Computed values

[GGA-PBEsol] zirconium tungsten germanide (ZrWGe2) [P-6m2, No. 187]: density of states within about 0.2 eV of the Fermi level = 0.873 states/eV per atom, mean Fermi velocity = 3.759 10⁵ m/s, Drude plasma energy (mean over directions) = 4.568 eV, Drude plasma energy (in the basal plane) = 4.476 eV, Drude plasma energy (along c) = 4.747 eV, resistivity times mean free path, ρλ (mean over directions) = 10.32 10⁻¹⁶ Ω m²
[GGA-PBEsol] nickel silicide (Ni2Si) [I4/mmm, No. 139]: phonon-limited resistivity at 300 K = 5.1 μΩ cm; vs measured: Ni2Si (orthorhombic, Pnma): resistivity 25 μΩ cm (approximate)
[GGA-PBE] calcite CaCO3 [R-3c, No. 167]: volume = 12.6 Å³/atom; vs measured: volume 12.25 Å³/atom (297 K, diffraction)
[GGA-PBEsol] InBPSb [P3m1, No. 156]: energy of formation = 0.15 eV/atom
[DFT-LDA] half-Heusler NiHfSi: bulk modulus = 178 GPa
[GGA-PBEsol] TiRu [R-3m]: bulk modulus = 234 GPa
[GGA-PBEsol] B1 LiCl, at 2.5 gigapascals: shear modulus (Hill average) = 29.34 GPa, Young's modulus (Hill average) = 72.55 GPa, elastic constant C11 = 86.87 GPa, elastic constant C12 = 25.38 GPa, elastic constant C44 = 28.44 GPa; vs measured: LiCl (Fm-3m) at ambient pressure: shear modulus 19.3 GPa, C11 49.4 GPa (single crystal, 300 K), C12 23.1 GPa (single crystal, 295 K); LiCl (NaCl structure, Fm-3m) at ambient pressure: Young's modulus 47.97 GPa (polycrystal, 298 K, Voigt-Reuss-Hill average of single-crystal constants, from single-crystal elastic constants), C44 24.6 GPa (single crystal, 298 K, adiabatic, ultrasonic)
[PBE0] GaBP2 [P3m1, No. 156]: calculated band gap = 1.73 eV
[PET-MAD-S 1.6 (machine-learned potential)] AlB2N2P [I-4m2]: lowest optical phonon at the zone centre (negative if imaginary) = 293.4 cm⁻¹
[vdW-DF] intermetallic SrLaBi [Imm2, No. 44] (remark: doubtful: it includes the strain energy of another functional's geometry): energy of mixing from Sr2Bi and La2Bi in the I4/mmm structure = 93.50 meV/atom
[GGA-PBEsol] C54 TiSi2 [Fddd, No. 70] (remark: without LO-TO splitting): top optical phonon = 440 cm-1
[GGA-PBEsol] intermetallic In2Ni [I4/mcm, No. 140], keeping the Zr2Ni lattice: Drude plasma energy (mean over directions) = 6.629 eV, Drude plasma energy (in the basal plane) = 7.032 eV, Drude plasma energy (along c) = 5.737 eV, resistivity times mean free path, ρλ (mean over directions) = 9.679 10⁻¹⁶ Ω m², resistivity times mean free path, ρλ (in the basal plane) = 8.866 10⁻¹⁶ Ω m², resistivity times mean free path, ρλ (along c) = 11.85 10⁻¹⁶ Ω m²